At the HSE level, tetragonal K<sub>3</sub>RbSe<sub>2</sub> (P4<sub>2</sub>/mcm) shows a calculated band gap of 2.84 eV.
At the r2SCAN+rVV10 level, orthorhombic SnAl<sub>2</sub>O<sub>4</sub> (Ama2) shows a formation energy of -2.72 eV per atom.
At the r²SCAN level, monoclinic OsLa<sub>2</sub>KO<sub>6</sub> (P2<sub>1</sub>/c) shows a volume of 15.0 Å³ per atom.
At the r²SCAN level, monoclinic Be<sub>2</sub>NaKF<sub>6</sub> (C2/m) shows a density of 2.38 g/cm³ and a cohesive energy of 4.82 eV/atom.
According to r2SCAN+rVV10, triclinic Ba<sub>3</sub>P<sub>14</sub> (P-1) has a density of 3.11 g/cm³ and a cohesive energy of 3.86 eV/atom.
At the r2SCAN+rVV10 level, Ba2EuBiO6 (R-3) (remark: the magnetic order is undecided) shows a net magnetic moment of 0.60 μB per atom.
According to r2SCAN+U, NiFeF6 (P4/m) has an energy above competing phases of 39 meV/atom.
According to HSE, trigonal calcium magnesium nitride (CaMg<sub>2</sub>N<sub>2</sub>) (P-3m1) has a net magnetic moment of 0.00 μB per atom.
According to GGA-PBE, orthorhombic Cs<sub>6</sub>Te<sub>2</sub>S (Immm) has a density of 3.60 g/cm³, an energy above competing phases of 11 meV/atom and a cohesive energy of 2.38 eV/atom.
At the GGA-PBE level, NaBa (Cmcm) shows a density of 2.54 g/cm³, an energy above competing phases of 42 meV/atom, a cohesive energy of 1.46 eV/atom and a states at Fermi level of 1.14 per eV per atom.
At the HSE level, tetragonal Be<sub>3</sub>Cu<sub>2</sub>S<sub>4</sub> (P-4m2) shows a calculated least direct gap of 3.07 eV.
At the GGA-PBE level, trigonal MnLiNaS<sub>2</sub> (P3m1) shows a volume of 19.0 Å³ per atom.
At the r²SCAN level, cubic Sn<sub>4</sub>Au<sub>5</sub>Mn<sub>4</sub> (P-43m) shows a volume of 20.6 Å³ per atom.
At the GGA-PBE level, rhombohedral phosphorus oxynitride (PON) (R32) shows a density of 2.27 g/cm³ and a cohesive energy of 5.03 eV/atom.
According to GGA-PBE, orthorhombic CaK<sub>2</sub>Te<sub>2</sub> (Ibam) has a formation energy of -1.22 eV per atom.
At the r2SCAN+D3 level, triclinic NSO<sub>3</sub>F<sub>3</sub> (P1) shows a density of 2.40 g/cm³.
At the r²SCAN level, monoclinic Fe<sub>3</sub>Sr<sub>2</sub>O<sub>6</sub>Cl (P2<sub>1</sub>) (remark: the magnetic order is undecided) shows a net magnetic moment of 0.00 μB per atom.
According to r²SCAN, tetragonal NpLi<sub>4</sub>O<sub>5</sub> (I4/m) has a shear modulus of 59.4 GPa and a Young's modulus of 146 GPa.
At the r²SCAN level, hexagonal CrCsTe<sub>2</sub> (P6<sub>3</sub>/mmc) shows a volume of 32.9 Å³ per atom.
According to r²SCAN, Sr2Cu3Fe3O8 (P-3) (remark: the magnetic order is undecided) has a largest atomic moment of 3.77 μB, a magnetisation of 0.22 T and a lead of parallel spins over the best other order of -328 meV per magnetic atom.
At the r²SCAN level, tetragonal Al<sub>9</sub>Mn<sub>8</sub>Si<sub>7</sub> (P4mm) (remark: the magnetic order is undecided) shows a largest atomic moment of 0.26 μB, a magnetisation of 0.04 T, a size of the spin polarisation at Fermi level of 87 % and a lead of parallel spins over the best other order of 0.0 meV per magnetic atom.
At the r2SCAN+U level, monoclinic CrMnCuO<sub>4</sub> (P2/m) shows a net magnetic moment of 0.86 μB per atom.
According to r2SCAN+rVV10, SnIrS (P21/c) has a density of 10.16 g/cm³, an energy above competing phases of -29 meV/atom and a cohesive energy of 5.25 eV/atom.
At the r2SCAN+U level, triclinic NbMnO<sub>4</sub> (P-1) shows a calculated least direct gap of 1.42 eV.
At the r²SCAN level, tetragonal Nb<sub>7</sub>O<sub>11</sub> (P-4m2) shows a density of 6.31 g/cm³, a cohesive energy of 6.78 eV/atom and a states at Fermi level of 0.22 per eV per atom.
At the rev-vdW-DF2 level, hexagonal Be<sub>4</sub>MoPa (P-6m2) shows a volume of 12.5 Å³ per atom.
According to r2SCAN+rVV10, tetragonal yttrium oxyiodide (YOI) (P4/nmm) has a density of 5.44 g/cm³, an energy above competing phases of -121 meV/atom and a cohesive energy of 5.93 eV/atom.
At the HSE level, hexagonal Mn<sub>2</sub>SeS (P-6m2) shows a largest atomic moment of 4.42 μB, a magnetisation of 0.00 T and a lead of parallel spins over the best other order of -136 meV per magnetic atom.
At the r²SCAN level, cubic Gd<sub>2</sub>BaSe<sub>4</sub> (Fd-3m) shows a net magnetic moment of 0.00 μB per atom.
According to r²SCAN, cubic Pb<sub>6</sub>Cs (Fm-3) has a net magnetic moment of 0.00 μB per atom.
At the HSE level, LuBiO3 (P3m1) shows a calculated band gap of 3.20 eV.
At the r2SCAN+rVV10 level, tetragonal CuRb<sub>3</sub>O<sub>2</sub> (P4<sub>2</sub>/mnm) shows a volume of 23.3 Å³ per atom. In the lab, CuRb3O2 (P21/c) shows a volume of 23.79 Å³/atom (diffraction).